## AlN (110) surface (space group F-43m, #216), 15.6 Å thick
PBE results
ionisation energy: 5.65 eV
experimental value: AlN (P63mc): ionisation energy = 9.5 eV (air-exposed epitaxial film, unchanged after sputter and anneal, synchrotron ARUPS)

## SnGe (space group P3m1), (11-20) surface, 8.6 Å film, hydrogen-capped
PBEsol results
ionisation energy: 4.46 eV

## AlGaN2 (11-20) surface (space group P3m1, #156), 4.7 Å thick
PBE+D3(BJ) results
ionisation energy: 5.43 eV

## Ge3Sb6SeS2Te9, 2D sheet
HSE06 results
remark: doubtful
ionisation energy: 5.11 eV

## ZnMg4O5, slab model of the (100) surface, approx. thickness: 13 Å, orientation: {211} (parent cubic basis), substitution: Sn for outermost Mg
HSE06@PBE results
ionisation energy: 6.60 eV

## Ge2Sb4SeSTe6, 2D sheet
LDA results
remark: doubtful
ionisation energy: 4.63 eV

## SnSi3 (space group P3m1), (11-20) surface, 4.1 Å film, hydrogen-capped
PBE results
ionisation energy: 5.50 eV

## PdSr2O3 (100) surface (space group Immm, #71), 3.6 Å thick
HSE06@PBE results
ionisation energy: 2.96 eV

## SnZnO3 (001) surface (space group C2/m, #12), 17.6 Å thick
PBE+U results
ionisation energy: 7.80 eV

## TiVO4 (space group Cmmm), (010) surface, 6.6 Å film
PBE results
ionisation energy: 5.31 eV

## cuprite Cu2O (111) surface, 10.0 Å thick
LDA results
ionisation energy: 5.27 eV
experimental value: ionisation energy = 5.78 eV ((111) face, 90 K, 6 eV laser photoemission)

## Zn2CdS3 (100) surface (space group I-4m2, #119), 5.9 Å thick
PBE+U results
ionisation energy: 5.97 eV

## Si3N4, slab model of the (0001) surface, t ≈ 7 Å, outermost N atoms replaced with P
PBE results
ionisation energy: 5.78 eV

## Al3In2As5 (100) surface (space group I-4m2, #119), 8.3 Å thick
PBEsol results
ionisation energy: 5.13 eV

## ZnMg2O3 (001) surface (space group Immm, #71), 13.6 Å thick
PBE+D3(BJ) results
ionisation energy: 4.40 eV

## In5Sb4Bi (100) surface (space group Imm2, #44), 4.7 Å thick
AM05 results
ionisation energy: 4.56 eV